DFT results

1. TiTeS (space group P3m1): r2SCAN+D4 barrier to sliding 0.79 meV/Å², barrier to sliding, at the harder gap if there are two 0.98 meV/Å²
2. YSrAsS (space group R3m): DFT-r2SCAN energy of formation -2.04 eV per atom
3. zirconium monobromide (ZrBr) (space group R-3m): optB86b-vdW density 5.70 g/cm³, energy above competing phases -22 meV/atom, states at Fermi level 0.18 per eV per atom
4. ScTe5 (space group Fmm2): r2SCAN+rVV10 energy of formation -0.49 eV per atom
5. Cu2NiBa2N2 (space group Cmce), (010) face, no spin: DFT-r2SCAN surface energy 0.57 J/m²
6. johachidolite (AlCaB3O7): DFT-r2SCAN volume 8.5 Å³ per atom [measured: volume 8.51 Å³/atom (diffraction)]
7. Zn4SiTe6 (space group P21): r2SCAN+rVV10 net moment 0.00 μB per atom
8. antiperovskite Rb3AuO (space group Pm-3m): r2SCAN+rVV10 theoretical least direct gap 0.28 eV
9. ZnAlAsSe (space group R3m): r2SCAN+rVV10 volume 22.6 Å³ per atom
10. Ac8As8O25 (space group P1): DFT-r2SCAN volume 16.2 Å³ per atom
11. MgO: MgO with 2 B and 1 N added, and 1 Mg and 1 O removed, in charge state +1, structure 2a91cc: our DFT code (PBEsol) energy from the start -5.55 eV
12. Mg-doped (10^16.2 cm⁻³) cubic GaN alloyed with 20% cubic AlN, grown at 950 °C under 10^0 bar of hydrogen with an anion share of 1 and then annealed at 800 °C: HSE (33% exact exchange) (remark: hydrogen from H2 or its compound with the anion, whichever gives it the lower chemical potential) acceptor level 0.497 eV
13. RuLaSi (space group P4/nmm): DFT-r2SCAN energy of formation -0.84 eV per atom
14. Si:Ga ([Ga] = 10^20.4 cm⁻³) grown at 400 °C: VASP (PBEsol with hybrid band edges) log10 of the holes per cm³ 20.04, acceptor level 0.0431 eV, supersaturation 0.746 eV
15. VLi2O2 (space group P-3m1): DFT-r2SCAN energy of formation -2.07 eV per atom
16. HfTiO4 (space group Cmm2): DFT-r2SCAN net moment 0.00 μB per atom
17. La2Ni2In (space group Cmmm): DFT-r2SCAN net moment 0.00 μB per atom
18. Ga incorporated in Si(001) at ε = −2.3% under Sb exposure with Δμ(Sb) = −0.02 eV: DFT-r2SCAN surface energy 0.339 J/m², clearing potential -1.01 eV, distance to a phase boundary 0.99 eV, segregation energy -0.355 eV
19. LiLa2FeO6 (space group R-3): r2SCAN+U volume 11.3 Å³ per atom
20. Cu3Pt on Ir(111) at 25 °C and 1000 Pa: RPBE (remark: counted from water less hydrogen) energy of adsorbed O 1.02 eV
21. Tl2OBr2Cl2 (space group I4/mmm): r2SCAN+rVV10 volume 27.5 Å³ per atom
22. MgLiF3 (space group R3c), (11-20) face: DFT-r2SCAN ionization potential 8.78 eV
23. In8Pt3 (space group Pm-3m), (100) face: r2SCAN+rVV10 surface energy 1.07 J/m²
24. WS2: monolayer WS2 with 3 S removed, structure 4a26b2: our DFT code (PBEsol) energy from the start -0.29 eV
25. boron-doped 4H-SiC with a doping concentration of 10^19.1 cm⁻³, grown at 2200 °C, an anion share of 1 and a hydrogen pressure of 10^−1 bar: HSE06 defect energies in mass action (remark: hydrogen from H2 or its compound with the anion, whichever gives it the lower chemical potential) log10 of the holes per cm³ 17.71, log10 of the solubility per cm³ 19.49, supersaturation -0.325 eV
26. MoNa4O5 (space group P-1), native Na interstitial: DFT-r2SCAN binding energy of one added Na atom -0.40 eV, voltage for one added Na atom -0.40 V, volume that one added Na atom takes up 41.9 Å³, change of the cell's net moment with one Na atom added 1 μB
27. Ba3InB3O9 (space group R-3): DFT-r2SCAN net moment 0.00 μB per atom
28. strontium hexafluorosilicate (SrSiF6) (space group R-3): an estimate of Eu²⁺'s light (r2SCAN+U ΔSCF and a learned potential's force constants, scaled to measurement) estimated energy of Eu²⁺'s 5d-4f emission 3.43 eV
29. TaAlCa2O6 (space group R-3): DFT-HSE06 theoretical band gap 5.78 eV
30. rock-salt LaO (space group Fm-3m), (111) surface: r2SCAN+rVV10 surface energy 1.40 J/m²
31. Li-doped Cu2O (10^15 cm⁻³) grown at 1100 °C with an anion share of 1: our DFT code (r2SCAN) acceptor level 0.145 eV, log10 of the compensating charge per cm³ 17.31
32. Th3P4-type Pa3As4, (100) face, another cut: DFT-PBE surface energy 1.32 J/m²